DFT results

| formula | symmetry | case | functional | remark | result | experimental value |
|---|---|---|---|---|---|---|
| hexagonal lithium peroxide | - | Ag substituting for Li (Ag(Li)) (site 2 of 2), 1 in 16 | r2SCAN | - | calculated widest gap near the Fermi level 1.755 eV; calculated gap between filled and empty levels 1.755 eV | undoped LiO (P63/mmc): optical gap = 3.0 eV (powder, 295 K, UV/Vis diffuse reflectance) |
| Ta2Nb9 | C2/m, #12 | (0 0 1) surface plane, 6.2 Å film | HSE06 | doubtful: it includes the strain energy of another functional's geometry | surface energy 2.72 J/m2 | - |
| Ba2SrTi2O7 | Cmmm, #65 | - | HSE06 | - | mean distance from Ba to its 9 nearest neighbours 2.787 Å | - |
| Sr3Cu2In4 | C2/m, #12 | (1 1 0) surface plane, 4.3 Å film | AM05 | doubtful: it includes the strain energy of another functional's geometry | surface energy 0.79 J/m2 | - |
| Pd3Zn2Al2 | R-3m, #166 | (0001) surface plane, 13.6 Å film | r2SCAN-L | - | work function 4.19 eV | - |
| SrRhO6At | P312, #149 | - | PBE0 | - | calculated gap between filled and empty levels 2.222 eV | - |
| LaNiGe3 | I4mm, #107 | Al substituting for Ge (Al(Ge)) (5-fold site), 1 in 15 | MACE-MPA-0 (machine-learned potential) | - | substitution energy -0.08 eV | - |
| Rb2TeBr4I2 | I4/m, #87 | - | revM06 | - | calculated widest gap near the Fermi level 4.193 eV; calculated gap between filled and empty levels 4.193 eV | - |